Compound & Space group & Case & Theory & Result & experiment \\
\hline
SrMg$_{2}$Sb$_{2}$O$_{8}$ & R$\bar{3}$, rhombohedral & - & DFT-r2SCAN & electron band mass 0.38 mₑ & - \\
SrRuO$_{3}$ (SRO) & P6$_{3}$mc, hexagonal & at 20 GPa & DFT-PBEsol & V/N 11.2 Å³ per atom & SrRuO3 (Pnma) at ambient pressure: volume = 12.08 Å³/atom (diffraction) \\